- Fe$_{5}$Ni in P4/mmm, [001] axis strained uniaxially by +1.5%: PET-OMat-S (machine-learned potential) (remark: not the ground state; without LO-TO splitting) highest-frequency Γ mode without LO–TO splitting 299 cm⁻¹
- Fe$_{2}$AlGa$_{3}$ in C2: PBEsol (remark: doubtful) volume 12.7 Å3/atom
- MgYScPt$_{2}$ in I-4m2: r2SCAN unit cell dimension a 4.126 Å, lattice constant c 12.19 Å, crystallographic density D$_{x}$ 8.776 g/cm3, ⟨d$_{NN}$⟩ 2.777 Å
- KHCl$_{2}$ in C2/c: PBEsol isotropic shear modulus μ (Hill approximation) 3.69 GPa, VRH-averaged elastic modulus E 9.88 GPa, Poisson's ratio (Voigt–Reuss–Hill average) 0.337, v$_{L}$ (polycrystal) 2.928 km/s, transverse sound velocity v$_{t}$ of the polycrystalline aggregate 1.454 km/s
- CaPbTe$_{2}$ in P4/mmm: vdW-DF3-opt2 electron band mass 0.13 m0
- purple plague (AuAl$_{2}$) in Fm-3m, biaxial ε$_{∥}$ = +1.2%, (001) plane: HSE06 volume 18.3 Å3/atom; vs measured: unstrained AuAl2 (Fm-3m): volume = 18.00 Å³/atom (diffraction)
- LaTeF in P-6m2: r2SCAN hole effective mass m$_{h}$* harmonically averaged over directions 0.412 m0, isotropic shear modulus μ (Hill approximation) 39.19 GPa, VRH-averaged elastic modulus E 99.32 GPa, single-crystal elastic constant C11 131.8 GPa, single-crystal elastic constant C12 61.96 GPa
- RbLiTlSb in R3m: HSE06 (remark: doubtful: it includes the strain energy of another functional's geometry) E$_{form}$ -0.44 eV per atom
- Ca$_{2}$PdAuP$_{2}$ in Amm2: rev-vdW-DF2 (remark: doubtful) electronic density of states near the Fermi level (within about 0.4 eV) 0.281 states/eV per atom
- LuTiNO$_{2}$ in I2$_{1}$2$_{1}$2$_{1}$: r2SCAN+D3(BJ) lowest zone-centre optic mode frequency (negative when imaginary) -35.56 cm⁻¹, orientationally averaged electronic relative permittivity ε$_{r}$,∞ 7.132, long-wavelength index of refraction (isotropic average) 2.671
- Se in P3221: RS-DDH calculated smallest direct gap 2.401 eV; vs measured: Se (β, P21/c): band gap = 1.74 eV
- MgCd$_{3}$STe$_{3}$ in Pm: optB88-vdW volume 33.1 Å3/atom